SnS2, sheet / DFT (PBE) / calculated band gap: 1.59 eV
MnPS3 (manganese phosphorus trisulfide) in C2/m, -0.75% [010] uniaxial strain / DFT-LDA (remark: doubtful) / hole mass (harmonic mean over directions): 1.044 m_e
YbC6 in P6_3/mmc, -0.75% equibiaxial strain in (0001) / DFT (PBEsol) / strain normal to the (0001) plane: 0.596 %
ZnMgO2 in P3m1, +0.5% equibiaxial strain in (0001) / PET-OMat-S+D3(BJ) (machine-learned potential) / volume: 12.1 Å³ per atom
cubic perovskite strontium hafnate / optB88-vdW / formation energy: -3.78 eV per atom [observed: SrHfO3 (Pnma): formation enthalpy = -1784 kJ/mol (298 K, Kubaschewski's thermochemical tables)]
orthorhombic perovskite lanthanum scandate, -1% equibiaxial strain in (001) / DFT (PBE) / hole mass (harmonic mean over directions): 1.003 m_e
KHF2 (potassium bifluoride) in I4/mcm, +0.75% [100] uniaxial strain / DFT-LDA / static dielectric constant: 5.2
Pb2OSe in P-4m2, cell parameters taken from Pb2OS / DFT-LDA (remark: without LO-TO splitting) / highest zone-center phonon frequency: 187 cm⁻¹
CoMnSb in I-4m2 / PET-OMat-S (machine-learned potential) (remark: not the ground state) / formation energy: -0.11 eV per atom
Mn2RbKF6 in Fm-3m, (001)-plane biaxial strain: +2.25%, cell clamped out of plane / DFT (PBE) / calculated smallest direct gap: 2.663 eV
Ti2CGe MAX phase, +3% [0001] uniaxial strain / DFT (r2SCAN) / lattice constant a: 3.064 Å / lattice constant c: 13.30 Å / density: 5.539 g/cm³ / mean distance to the nearest neighbour: 2.290 Å / shortest distance from C to its first shell of neighbours: 2.126 Å / longest distance from C to its first shell of neighbours: 2.126 Å [observed: unstrained Ti2CGe (MAX phase, P63/mmc): a = 3.07, c = 12.93 Å; unstrained Ti2CGe (P63/mmc): density = 5.68 g/cm³ (theoretical density from lattice parameters)]
AlSiGeTaO8 in I-4m2 / DFT (r2SCAN) / calculated smallest direct gap: 4.727 eV
GaIn3Te4 in Cm / HSE06@PBE / calculated band gap: 0.22 eV
B2 lithium auride, sheared by +1.2% between the [001] and [110] axes / DFT (PBE) / density of states within about 0.2 eV of the Fermi level: 0.238 states/eV per atom / mean Fermi velocity: 11.12 10⁵ m/s / energy relative to the unstrained cell: 0.243 meV/atom / shear stress: 0.471 GPa
VWO5 in Pmc21 / SevenNet-0 (machine-learned potential) (remark: without LO-TO splitting) / highest zone-center phonon frequency: 929 cm⁻¹
Na2SiBrI5 in I4mm / DFT (r2SCAN) / volume: 40.7 Å³ per atom
VTiTa2C4 in Pmmm, +1.6% equibiaxial strain in (010) / DFT (PBEsol) / density of states within about 0.2 eV of the Fermi level: 0.385 states/eV per atom / energy relative to the unstrained cell: 12.04 meV/atom / mean in-plane stress, positive in tension: 11.60 GPa
Al3Zr3C5 in P6_3/mmc, +2% [0001] uniaxial strain / SevenNet-l3i5 (machine-learned potential) / volume: 12.5 Å³ per atom
bcc gold / TPSS / volume: 17.5 Å³ per atom [observed: Au (Fm-3m): volume = 16.88 Å³/atom (293 K, diffraction)]
CdZnCl4, atomically thin sheet / DFT (PBEsol) / mean distance to the nearest neighbour: 2.488 Å / height between the outermost atoms: 2.838 Å / lattice constant a: 3.661 Å / lattice constant b: 6.400 Å / mean distance from the Zn site to its 6 nearest neighbours: 2.473 Å
MnSe (manganese selenide) in R-3m, -1% equibiaxial strain in (0001) / vdW-DF (remark: doubtful: it includes the strain energy of another functional's geometry) / energy relative to the unstrained cell: 8.207 meV/atom
hexagonal close-packed lutetium / DFT (PBEsol) / volume: 27.5 Å³ per atom [observed: volume = 29.50 Å³/atom (diffraction)]
Al5CuNbTi in P4/mmm, (001)-plane biaxial strain: +2%, cell clamped out of plane / DFT (r2SCAN) / mean distance to the nearest neighbour: 2.739 Å / shortest distance from Nb to its first shell of neighbours: 2.739 Å / longest distance from Nb to its first shell of neighbours: 2.937 Å
In2AsBi in P-4m2 / DFT (r2SCAN) / lowest optical phonon at the zone centre (negative if imaginary): 27.43 cm⁻¹
SnZrCa2O6 in P4/mmm / AM05 / formation energy: -2.66 eV per atom
W3NbGeSi7 in I4mm / DFT (PBE) / density of states within about 0.4 eV of the Fermi level: 0.240 states/eV per atom
Pd3FeZr2 in R-3m / PET-OMat-S (machine-learned potential) / shear modulus (Hill average): 57.13 GPa / Young's modulus (Hill average): 151.7 GPa / elastic constant C11: 225.4 GPa / elastic constant C12: 92.97 GPa / elastic constant C13: 106.3 GPa / elastic constant C33: 262.8 GPa
Re2MoO9 in Cmmm, at 9 GPa / DFT (r2SCAN) / calculated band gap: 0.00 eV
NaLiNb2O6 in R3, +1.6% biaxial strain in the (11-20) plane / DFT (PBE) / mean electron effective mass: 1.12 electron masses
HfZr4N5 in R-3m / SevenNet-l3i5 (machine-learned potential) / bulk modulus: 245 GPa
Ge2SbAlTe5 in P3m1, -2% equibiaxial strain in (0001) / rev-vdW-DF2 / lattice constant a: 4.100 Å / lattice constant c: 17.19 Å / density: 6.186 g/cm³ / mean distance to the nearest neighbour: 2.889 Å / shortest distance from Te to its first shell of neighbours: 2.760 Å / longest distance from Te to its first shell of neighbours: 3.216 Å
BiSbSe3 in Cc / DFT (PBEsol) / formation energy: -0.23 eV per atom